Computed values

| compound | space group | case | theory | remark | result | experiment |
|---|---|---|---|---|---|---|
| Mg3YTe4 | Cmmm | +3% biaxial strain in the (001) plane, other dimensions held | DFT (r2SCAN) | - | mean nearest-neighbour distance 3.049 Å; shortest center-to-vertex distance in the Te coordination polyhedron 3.004 Å; longest Te–neighbour distance in the first coordination sphere 3.155 Å | - |
| InTlF6 | R-3 | - | DFT-LDA | - | calculated band gap E_g 2.59 eV | - |
| Cd₅Hg₃S₇Se | P3m1, trigonal | - | B1WC | - | calculated band gap E_g 1.10 eV | - |
| Ba4AsI5 | Immm | - | DFT (PBEsol) | - | Debye temperature derived from elastic moduli 128.1 K | - |
| Hg₂SnMg₂Te₅ | R3m, rhombohedral | - | DFT (PBEsol) | - | electronic density of states near the Fermi level (within about 0.2 eV) 0.215 states/eV per atom | - |
| GaAu₂PdSc₄ | R3̄m, rhombohedral | - | DFT (r2SCAN) | - | C33 184.3 GPa; C44 37.45 GPa; Voigt-Reuss-Hill Poisson ratio ν_VRH 0.337; longitudinal sound velocity v_l (polycrystalline) 4.439 km s⁻¹; transverse acoustic velocity v_T in polycrystalline form 2.204 km s⁻¹; Debye temperature derived from elastic moduli 276.5 K | - |
| FeCaSi₂ | Cmcm, orthorhombic | - | DFT (PBEsol) | - | electronic density of states near the Fermi level (within about 0.2 eV) 0.743 states/eV per atom; maximum site-projected spin moment 0.686 μB | - |
| Pt₂Pd₃Fe₃ | Pmmm, orthorhombic | - | SevenNet-0 (machine-learned potential) | without LO-TO splitting | top zone-centre optical mode 211 1/cm | - |
| GaFeMoC | P3̄m1, trigonal | - | PET-OMat-S (machine-learned potential) | - | C44 97.02 GPa; Voigt-Reuss-Hill Poisson ratio ν_VRH 0.300; longitudinal sound velocity v_l (polycrystalline) 5.814 km s⁻¹; transverse acoustic velocity v_T in polycrystalline form 3.108 km s⁻¹; Debye temperature derived from elastic moduli 450.0 K | - |
| IrTi₂Ge₂ | P4/mbm, tetragonal | - | SCAN | doubtful: it includes the strain energy of another functional's geometry | formation energy -0.77 eV atom⁻¹ | - |
| Ni3P | P6322 | - | RPA@r2SCAN | doubtful: it includes the strain energy of another functional's geometry | formation energy -0.08 eV atom⁻¹ | Ni3P (tetragonal, I-4): formation enthalpy = -220.1 kJ/mol (298 K) |
| Cu₆PtCo | P6̄m2, hexagonal | - | EAM (force field) | - | bulk modulus B 145 GPa | - |
| C4H4AlI3N2 | P-1 | - | r2SCAN+rVV10 | doubtful | hole effective mass m_h* harmonically averaged over directions 2.091 mₑ | - |
| Al₄CuNiCo₂ | Pmm2, orthorhombic | - | OFR2 | - | electronic density of states near the Fermi level (within about 0.2 eV) 0.377 states/eV per atom | - |
| ScAg5 | C2/m | - | SevenNet-0 (machine-learned potential) | - | V/N 18.5 A^3/atom | - |
| NiAg₂Sr₂O₂Se₂ | I4/mmm, tetragonal | - | DFT (r2SCAN) | - | net spin moment 0.19 μB per atom | - |
| zinc silicon arsenide | Pna2₁, orthorhombic | - | PET-OMAD-S (machine-learned potential) | - | formation energy -0.16 eV atom⁻¹ | ZnSiAs2 (I-42d): formation enthalpy = -92.9 kJ/mol |
| Cd₆PbTe₇ | R3m, rhombohedral | - | PET-OMat-S (machine-learned potential) | - | V/N 37.9 A^3/atom | - |
| AgMoSr₂O₆ | C2/m, monoclinic | - | DFT (r2SCAN) | - | formation energy -2.26 eV atom⁻¹ | - |
| Hg₂ZnS₂Se | Cmc2₁, orthorhombic | lattice fixed to that of CdHg₂S₂Se | DFT-LDA | - | calculated band gap E_g 0.00 eV | - |
| PbPt₂Si₂ | P6₃/mmc, hexagonal | - | MACE-MPA-0 (machine-learned potential) | - | V/N 18.7 A^3/atom | - |
| La2NiSb | Pnma | -2% uniaxial strain along [001] | hybrid DFT (HSE06) | - | V/N 27.4 A^3/atom | - |
| tetragonal magnesium fluoride | - | (001) biaxial strain, ε = -2% | r2SCAN+D3(BJ) | - | V/N 10.3 A^3/atom | unstrained MgF2 (P42/mnm): volume = 10.87 Å³/atom (diffraction) |
| AlPt₇ | Fm3̄m, cubic | under uniaxial strain of +2% in the [111] direction | DFT (r2SCAN) | - | elastic strain energy 3.819 meV per atom; longitudinal stress in uniaxial tension (+) or compression (−) 4.199 GPa | - |
| AgCuY₂O₄ | P6̄m2, hexagonal | - | DFT (PBEsol) | - | V/N 15.6 A^3/atom | - |
| Hg₃SnS₄ | P4̄3m, cubic | (001) biaxial strain, ε = +1% | r2SCAN+SOC | - | elastic strain energy 0.517 meV per atom; mean biaxial stress (tension positive) 0.300 GPa | - |
| CuTa₆P₂ | P6̄2m, hexagonal | - | DFT (PBEsol) | - | electronic density of states near the Fermi level (within about 0.2 eV) 0.712 states/eV per atom | - |
| Cs2NaLi2Br5 | P1 | Cm order | PET-OMat-S (machine-learned potential) | - | total-energy difference E − E(ordered C2/m) 41.26 meV per atom | - |
| strontium metatantalate | C2/m, monoclinic | (100) biaxial strain, ε = +1.5% | BEEF-vdW | doubtful | hole effective mass m_h* harmonically averaged over directions 1.459 mₑ | - |
| RhIrFe₆Ti₈ | I4/mmm, tetragonal | - | PET-OMat-S (machine-learned potential) | - | bulk modulus B 181 GPa | - |
| Sc₄CaBaO₈ | F4̄3m, cubic | - | hybrid DFT (HSE06) | - | mass per unit volume 4.043 g/cc; mean nearest-neighbour distance 2.165 Å; lattice constant a 9.272 Å; average distance from the Ca site to its 4 nearest neighbors 2.268 Å | - |
| A15 IrMo₃ | - | - | DFT (r2SCAN) | - | formation energy -0.10 eV atom⁻¹ | - |